{"formula": "LaScAs2O8", "sg": "No. 119", "xc": "GGA-PBE", "bulk elastic modulus [GPa]": 111}
{"formula": "MgZn4SSe4", "sg": "No. 8", "case": "substitutional arsenic impurity at the selenium site (site 3 of 4), on 1 of 12 sublattice sites", "xc": "GGA-PBE", "cell length a [Å]": 6.982, "lattice constant b [Å]": 4.036, "c-axis lattice parameter [Å]": 16.88, "average distance from the dopant site to its 4 nearest neighbors [Å]": 2.521, "change in average atomic volume [%]": 0.129}
{"formula": "PtTe", "sg": "No. 166", "case": "substitutional antimony impurity at the tellurium site, on 1 of 14 sublattice sites", "xc": "r²SCAN+D3(BJ)", "cell length a [Å]": 3.958, "c-axis lattice parameter [Å]": 20.07, "average distance from the dopant site to its 3 nearest neighbors [Å]": 2.600, "change in average atomic volume [%]": -0.373}
{"formula": "Ga4AlP2As3", "sg": "No. 160", "xc": "GGA-PBEsol", "cell length a [Å]": 3.943, "c-axis lattice parameter [Å]": 48.29, "calculated density [g cm⁻³]": 4.542, "average nearest-neighbor distance ⟨dNN⟩ [Å]": 2.395, "shortest interatomic distance [Å]": 2.356}
{"formula": "Ti2Te2P", "sg": "R-3m", "case": "sheet, 3 layers", "xc": "r²SCAN+rVV10", "DOS within ~0.2 eV of EF [states/eV per atom]": 0.399}
{"formula": "GaAlSb2", "sg": "No. 160", "case": "(11-20)-oriented surface, t_film = 8.7 Å", "xc": "GGA-PBEsol", "theoretical E_gap [eV]": 0.60}
{"formula": "SnSi2Ge3", "sg": "No. 156", "case": "neutral lithium interstitial, 24-atom supercell, referenced to the pure elements", "xc": "GGA-PBEsol", "remark": "doubtful", "defect formation energy [eV]": 0.00}
{"formula": "Ti3O", "sg": "No. 163", "xc": "r2SCAN meta-GGA", "cell length a [Å]": 5.132, "c-axis lattice parameter [Å]": 9.472, "expt.": "a = 5.15, c = 9.56 Å (diffraction)"}
{"formula": "3R-MoSSe", "case": "nanosheet, thickness of 2 layers", "xc": "DFT-LDA", "theoretical minimum direct energy gap [eV]": 1.176}
{"formula": "trigonal Te", "sg": "P3121", "case": "(0001) surface, 10.0 Å film", "xc": "HSE06+D3(BJ)", "vacuum work function [eV]": 4.68, "expt.": "Te (P3121): work function 4.95 eV"}
{"formula": "CaGa", "sg": "No. 63", "xc": "vdW-DF-cx", "DOS within ~0.2 eV of EF [states/eV per atom]": 0.447}
{"formula": "cubic Rb2SnBr6", "case": "(111)-oriented surface, t_film = 12.7 Å", "xc": "GGA-PBE", "valence band maximum below the vacuum level [eV]": 6.39}
{"formula": "nevskite (BiSe)", "sg": "P-3m1", "case": "Sb substituting for Bi (site 2 of 3), 16.7% Sb", "xc": "PBE+D3(BJ)", "cell length a [Å]": 4.194, "c-axis lattice parameter [Å]": 22.52, "average distance from the dopant site to its 6 nearest neighbors [Å]": 2.918, "change in average atomic volume [%]": -1.351}
{"formula": "CuSnO2", "sg": "No. 107", "case": "(100)-oriented surface, t_film = 5.8 Å", "xc": "GGA-PBEsol", "total magnetic moment per atom [Bohr magnetons per atom]": 0.00}
{"formula": "InAlAsSb", "sg": "Pmm2", "case": "neutral Sb vacancy, 32-atom cell, from the pure elements", "xc": "MACE-MPA-0 (machine-learned potential)", "defect formation energy [eV]": 2.00}
{"formula": "1T-SnSe2", "sg": "No. 164", "case": "nanosheet, thickness of 2 layers", "xc": "HSE06@PBE", "valence band maximum below the vacuum level [eV]": 6.38}
{"formula": "GaAlN2", "sg": "No. 156", "case": "(11-20)-oriented surface, t_film = 9.4 Å", "xc": "HSE06@PBE", "theoretical minimum direct energy gap [eV]": 3.614}
{"formula": "fcc Au", "case": "neutral carbon interstitial, 27-site supercell", "xc": "r2SCAN meta-GGA", "remark": "doubtful: the k-mesh, or the interpolation on it, may be too coarse", "DOS within ~0.4 eV of EF [states/eV per atom]": 0.309}
{"formula": "CoCu5", "sg": "No. 10", "case": "(001)-oriented surface, t_film = 18.5 Å", "xc": "GGA-PBEsol", "vacuum work function [eV]": 4.96}
{"formula": "VOF", "sg": "Pmmn", "xc": "PBE+D3(BJ)", "total magnetic moment per atom [Bohr magnetons per atom]": 0.67}
{"formula": "SnPt2S6", "sg": "No. 12", "case": "nanosheet, thickness of 2 layers", "xc": "HSE06@PBE", "theoretical minimum direct energy gap [eV]": 2.351}
{"formula": "La4HfZr3O14", "sg": "No. 166", "xc": "MACE-MPA-0 (machine-learned potential)", "shear modulus (VRH average) [GPa]": 82.87, "VRH Young's modulus [GPa]": 213.1, "max. Γ phonon freq. (computed cell) [cm^-1]": 712.3, "mixing energy relative to La2Zr2O7 and La2Hf2O7 in the Fd-3m structure [meV atom⁻¹]": -0.584, "Poisson's ratio (Hill)": 0.286, "vL (polycrystal) [km/s]": 6.581}
{"formula": "NaMoO2", "sg": "No. 166", "case": "(11-20)-oriented surface, t_film = 5.6 Å", "xc": "GGA-PBEsol", "electron affinity (EA) [eV]": 2.00}
{"formula": "HfTaNbC3", "sg": "No. 44", "case": "neutral vacant carbon site (site 2 of 3), 30-site supercell", "xc": "GGA-PBEsol", "DOS within ~0.4 eV of EF [states/eV per atom]": 0.290}